formula  symmetry  system  functional  result  experiment
N2OSi2  Cmc2_1  under biaxial strain of -4.5% in the (010) plane, other dimensions fixed  HSE06+BSE  lowest direct exciton binding energy 0.614 eV; E_opt (first bright exciton) 6.962 eV; n_BSE(589 nm) 1.918  unstrained N2OSi2 (Cmc21): refractive index = 1.74 (at 589 nm, least principal value)
SrCa2Ga  P4mm  -  r²SCAN  electronic density of states near the Fermi level (within about 0.2 eV) 0.754 states/eV per atom; avg. Fermi velocity vF 4.010 10⁵ m/s; directionally averaged bare plasma frequency 3.579 eV; in-plane Drude plasma frequency 3.472 eV; unscreened plasma frequency along c 3.785 eV; directionally averaged resistivity–mean free path product 19.23 10⁻¹⁶ Ω m²  -